Calculated properties

compound  symmetry  measured  functional  calculated minimum direct band gap [eV]
Pb4GeSe5  I4  Pb4GeSe5 (alloy, Fm-3m): band gap 0.35 eV (300 K)  GLLB-SC  1.212